Crystal	Space group	Case	experiment	Method	Theoretical band gap [eV]
CSe2TaV	P3m1	ε_biax = -0.75% in the (11-20) plane	-	HSE06+D3(BJ)	0.00
Au3Ga2	P-3m1	-	-	MS-B86bl	0.00
Ag2Al2La	I4/mmm	+3% uniaxial deformation along [110]	-	HSE06 hybrid DFT	0.00
Al3Co2Ta	P4/mmm	-	-	HSE06 hybrid DFT	0.00
S2TeZn3	I-4m2	-0.5% uniaxial deformation along [001]	-	HSE06 hybrid DFT	2.21
Al6P2AsSb3	P3m1	-	-	HISS+SOC	0.94
AgZn3	I4/mmm	-	Ag0.25Zn0.75 (alloy, P63/mmc): band gap 0 eV (a metal, no gap)	r²SCAN+SOC	0.00
La2O2S	I4/mmm	-	-	r2SCAN meta-GGA	3.23
PdNO2Br6	Cmmm	at 1.5 GPa	-	r²SCAN+D3(BJ)	0.00
SrSbBiO6	P312	+3% uniaxial strain along [11-20]	-	r²SCAN0	4.12
NbO4Y	Cmcm	-	NbO4Y (C2/c): band gap 4.1 eV	TASK	5.43
AlB3GaN5	R3m	P = 10 GPa	-	DD-r²SCANH+SOC	4.29
ScInGeAl	P-1	-	-	r²SCAN+SOC	0.00
CaYSn2	Amm2	-	-	HSEsol	0.00
Hf3Se4Te2	C2/m	-	-	HSE06+D3(BJ)	0.24
3R-NbSe2	R3m	-1.5% uniaxial deformation along [11-20]	unstrained NbSe2 (P63/mmc): band gap 0 eV (a metal, no gap)	r2SCAN meta-GGA	0.00